pyrochlore Tb2Ti2O7: theory against experiment

C12: calculated: r2SCAN 129 GPa | lab: 134.5 GPa (single crystal, 300 K, resonant ultrasound spectroscopy)
Bulk modulus: calculated: HSE06 209 GPa; r2SCAN 207 GPa | lab: 206.3 GPa (single crystal, 300 K, resonant ultrasound spectroscopy)
C44: calculated: r2SCAN 108 GPa | lab: 97.25 GPa (single crystal, 300 K, resonant ultrasound spectroscopy); 97.2 GPa (at room temperature, by resonant ultrasound spectroscopy, on a single crystal)
Density: calculated: HSEsol 6.93 g/cm³; HSE06 6.78 g/cm³; r2SCAN 6.74 g/cm³; r2SCAN+rVV10 6.79 g/cm³ | lab: 6700 kg/m³, or 6.7 g/cm³
C11: calculated: r2SCAN 364 GPa | lab: 349.7 GPa (single crystal, 300 K, resonant ultrasound spectroscopy)